the (110) tetragonal Fe2Pd3Au surface (space group No. 123) (5.8 Å film) was studied in PBEsol, where its surface energy σ equals 1.90 J/m2. Within MS0, monoclinic Ba2CuAgNi2F12 (space group No. 5) is found to have a net magnetic moment μ of 0.22 Bohr magnetons per atom. cubic Sc6Ge2N (space group No. 225) was studied in r2SCAN, where its V/N equals 18.5 Å³/atom. A neutral vacancy on the nitrogen sublattice (V_N) (site 3 of 3) in tetragonal Ti8N4O (space group No. 115) (26-atom cell) was studied in TM, where its density of electronic states g(E) within roughly 0.4 eV on either side of the Fermi level equals 0.631 states/eV per atom. Within OFR2, tetragonal YZnSn2 (space group No. 129) is found to have a density of electronic states g(E) within roughly 0.2 eV on either side of the Fermi level of 0.403 states/eV per atom. Within r2SCAN, a neutral vacancy on the ruthenium sublattice (V_Ru) in tetragonal YRuIrSi2 (space group No. 119) (25-atom cell) is found to have an average outward displacement of the defect's nearest neighbors of -0.115 Å and a largest atomic shift in the host crystal of 0.127 Å. A freestanding sheet of trigonal Mn2GeI6 (space group No. 162) (1 layer) was studied in r2SCAN+rVV10 (remark: not the ground state), where its largest on-site spin moment equals 4.633 μB. Palladium at the aluminum position (Pd_Al) (next to 9 Al and 3 Mn) in γ2-Mn5Al8 (space group No. 160) (1 in 16) was studied in r2SCAN, where its density of electronic states g(E) within roughly 0.4 eV on either side of the Fermi level equals 0.435 states/eV per atom, its spin polarization ratio near the Fermi energy equals -33.57 % and its largest on-site spin moment equals 3.404 μB. Se substituting for N (3-fold site) in CaN6 (space group Fddd) (2.08% Se) was studied in LDA, where its total spin moment m_s of the cell equals 1 μB and its largest on-site spin moment equals 0.454 μB. Gallium at the tin position (Ga_Sn) in tetragonal SnGe2As4 (space group No. 111) (1 in 4) was studied in PET-OMAD-S (machine-learned potential), where its ΔE_sub equals -0.33 eV. The (010) surface of SrAu2SnS4 (space group I222) (15.2 Å film) was studied in PBEsol, where its theoretical band gap equals 1.07 eV. A neutral boron interstitial (B_i) in monoclinic Ag4GaSn (space group No. 12) (24-atom cell, from the pure elements) was studied in HSE06 (remark: doubtful: it includes the strain energy of another functional's geometry), where its energy of formation equals 2.12 eV. Within PBEsol+DMFT, the (010) monoclinic Cr2Ag2SbS6 surface (space group No. 12) (5.4 Å film) is found to have a long-time d-shell moment in the paramagnet (maximum over sites) of 3.126 μB and a maximum instantaneous local moment of a d shell of 3.378 μB. Within r2SCAN, monoclinic SnGe4Si (space group No. 8) is found to have a directional harmonic mean hole mass ⟨1/m_h*⟩⁻¹ of 0.060 m_0. Measurements on undoped GeO2 (rutile, P42/mnm) find a band gap of 4.68 eV (10 K, optical absorption). Within HSE06, tellurium at the germanium position (Te_Ge) in cristobalite-type GeO2 (space group No. 92) (1 in 8) is found to have a theoretical max. energy gap near E_F of 4.365 eV and a theoretical energy of the lowest unoccupied state relative to the highest occupied state of 4.365 eV. Within r2SCAN, zinc at the aluminum position (Zn_Al) in rhombohedral ScV2AlO6 (space group No. 146) (1 in 4) is found to have an a of 5.058 Å, a lattice parameter c of 13.69 Å, a ⟨d_NN⟩ (dopant site, 6-fold coordination) of 2.122 Å and a volume change per atom of 0.741 %.